When a Pm substitutional on Sm in Sr2SmSbO6 (space group P21/c) (in the growth that favours it most) is calculated with r²SCAN with HSE06 band edges (remark: further charges may be stable), the ΔH_f (E_F = E_VBM + E_g/2) is -0.10 eV. We ran r²SCAN with HSE06 band edges on a S-site vacancy in Cu3NbSe2S2 (space group Cmm2) (in the growth that favours it most) and found that its ΔH_f (E_F = E_VBM + E_g/2) is 3.26 eV. When Ca_i diffusion in aluminium arsenide (AlAs) (q = +2) is calculated with RPA+ on r²SCAN's orbitals, the migration energy for three-dimensional diffusion is 1.56 eV. We ran r²SCAN on a (0 0 1)-oriented surface of strontium titanium trioxide (SrTiO3) (space group P21/m) (top layer O, then Sr, from the bulk band edges) and found that its ionization energy is 6.0 eV. When SrTiO3 (cubic perovskite, Pm-3m) is measured, the ionisation energy is 7.5 eV ((001) face, photoelectron spectroscopy). When a N substitutional on Se in Cu2CdSnSe2S2 (space group C2) (in the growth that favours it most) is calculated with r²SCAN with HSE06 band edges, the defect formation energy at the valence band maximum (q = 0) is 3.45 eV and the defect formation energy at the valence band maximum (q = -1) is 3.51 eV. When a neutral B-site vacancy in Pt9Ga3B4 (space group P-62c) (site 2c at 1/3 2/3 0.25, B-rich) is calculated with r²SCAN, the E_f (unrelaxed) is 0.83 eV and the change in net magnetic moment is 0.0 μ_B. When YCoC (space group P42/mmc) is calculated with r²SCAN, the mean atomic volume is 15 Å³ per atom. When a Zr substitutional on Th in dithorium oxide phosphate (Th2O(PO4)2) (space group Cmce) is calculated with r²SCAN with HSE06 band edges, the charge-state transition level (-1/0) referenced to the VBM is 5.94 eV and the charge-state transition level (-1/0) under the CBM is 1.01 eV. We ran HSE on a (1 1 0)-oriented surface of rock salt yttrium(III) nitride (top layer a half layer of YN, then YN, from the bulk band edges) and found that its ionization energy is 3.7 eV. We ran r²SCAN on a (1 0 0)-oriented surface of skutterudite LaRu4P12 (top layer LaP4, then 4 P and, on the other side, top layer 4 P, then 4 Ru) and found that its mean surface excess energy per unit area is 1.37 J m-2 and its mean direction-averaged surface stress (tensile positive) is 0.0 N/m. When a neutral In vacancy in Heusler MgNi2In (space group Fm-3m) (In-rich) is calculated with r²SCAN (remark: ends as Ni on In's site beside a vacancy of Ni), the ΔE_f is 1.5 eV. We ran r²SCAN on Cl on O's site next to interstitial H in monoclinic ZrO2 (space group P21/c) (remark: at or just beyond a band edge in HSE06) and found that its charge-state transition level (-2/-1) referenced to the VBM is 4.32 eV. We ran r²SCAN on Na_i diffusion in aluminium nitride (AlN) (q = +1) (remark: r2SCAN's barrier changed by +0.40 eV from the smaller supercell to the larger, so it may not be converged in the cell's size; this method missed its lab check) and found that its hopping barrier within the (0 0 1) plane is 1.40 eV. We ran r²SCAN with HSE06 band edges on a Cu-site vacancy in CuZn3InS5 (space group P1) (site 1a at 0 0 0) and found that its charge-state transition level (-1/0) referenced to the VBM is 0.14 eV and its charge-state transition level (-1/0) under the CBM is 2.04 eV. We ran r²SCAN+rVV10 with HSE06 band edges on a F substitutional on Se in diarsenic triselenide (As2Se3) (space group P-1) (site 2i at 0.32 0.78 0.89) and found that its emission FWHM at 300 K for hole capture in charge state 0 is 0.36 eV. We ran r²SCAN with HSE06 band edges on a Ga-site vacancy in Zn2GaO2N (space group Cmc21) (in equilibrium with the phases into which the crystal would decompose) and found that its defect formation energy at the valence band maximum (q = +2) is 3.54 eV, its defect formation energy at the valence band maximum (q = +1) is 4.49 eV, its defect formation energy at the valence band maximum (q = -1) is 8.27 eV, its defect formation energy at the valence band maximum (q = -2) is 10.94 eV and its defect formation energy at the valence band maximum (q = -3) is 14.35 eV. When a neutral O vacancy (on the site with bonds of La 2.73, La 2.73, La 2.73, La 2.73, La 2.73, La 2.73 Å) in La2O3 (hexagonal, charge 0) is calculated with HSE (remark: this method missed its lab check), the formation energy relative to ½ O2(g) is 6.22 eV. We ran r²SCAN on the (010) surface of La4Ni3O10 (space group Cmce) (ending in O over La) and found that its sphere-integrated magnetisation of the outermost nickel atoms is 1.27 μ_B. We ran HSE on a P substitutional on Si complexed with a P substitutional on Si in beta-trisilicon tetranitride (remark: shallow levels aren't counted) and found that its most positive stable charge state is 2 e. We ran r²SCAN on a Sb substitutional on Ge complexed with a Ge-site vacancy in rutile germanium(IV) oxide (space group P42/mnm) (remark: v_Ge(-4) may not be converged; v_Ge can rearrange into a lower defect) and found that its binding energy of the complex (positive means attraction) for Sb_Ge⁺¹ + V_Ge⁻⁴ -> (Sb_Ge–V_Ge)⁻³ is 1.87 eV. When a Ni substitutional on Zn in CdZn3O4 (space group Pmn21) (site 2a at 0 0.82 0.5) is calculated with r²SCAN with HSE06 band edges (remark: further charges may be stable), the emission FWHM at 300 K for hole capture in charge state 0 is 0.47 eV. When a Li-site vacancy in lithium hexafluoroarsenate(V) (LiAsF6) (space group R-3) is calculated with HSE (remark: further charges may be stable), the charge-state transition level (-1/+1) referenced to the VBM is 1.46 eV and the charge-state transition level (-1/+1) under the CBM is 6.91 eV. When interstitial H in Cu2GeS3 (space group Imm2) (in the growth that favours it most) is calculated with r²SCAN with HSE06 band edges (remark: further charges may be stable), the ΔH_f (E_F = E_VBM + E_g/2) is 1.50 eV. When the (0001) surface of K2GeF6 (space group P-3m1) (ending in K over 3 F, from the bulk band edges) is calculated with HSE, the ionization energy is 9.5 eV.